Calculated properties

With r2SCAN meta-GGA, we obtain for hexagonal WN (space group P-6m2) (-1% [1-100] uniaxial strain) a cell volume per atom of 10 Å³/atom. Experimentally, unstrained WN (P-6m2) has a volume of 10.23 Å³/atom (diffraction).

Calculations on Mn2 O4 Zn1 (space group Imma) (-0.5% equibiaxial strain in (001)) with PET-OMat-S (machine-learned potential) yield a cell volume per atom of 11 Å³/atom. When unstrained Mn2 O4 Zn1 (I41/amd) is measured, the volume is 10.80 Å³/atom (diffraction).

With GFN1-xTB (tight binding), we obtain for C1 Si1 (space group P-6m2) a cell volume per atom of 10 Å³/atom. Measurements on C1 Si1 (51-layer polytype, R3m) find a volume of 10.34 Å³/atom (diffraction).

Calculations on Cu5 W1 (space group P6_322) (at 9 GPa) with PET-MAD-S 1.6 (machine-learned potential) yield a cell volume per atom of 12 Å³/atom.

With MACE-MPA-0 (machine-learned potential), we obtain for Ba1 Cu1 O4 Zr1 (space group I4mm) (at 2 GPa) a cell volume per atom of 14 Å³/atom.

With GGA-PBE, we obtain for Pd5 Pt1 Si3 (space group Amm2) a cell volume per atom of 15 Å³/atom.

With GGA-PBEsol, we obtain for Br3 Rb4 Sb3 (space group Cm) a cell volume per atom of 47 Å³/atom.

Calculations on ordered MgS0.5Se0.5 (space group P-4m2) (+1.6% [001] uniaxial strain) with DFT-LDA yield a cell volume per atom of 24 Å³/atom.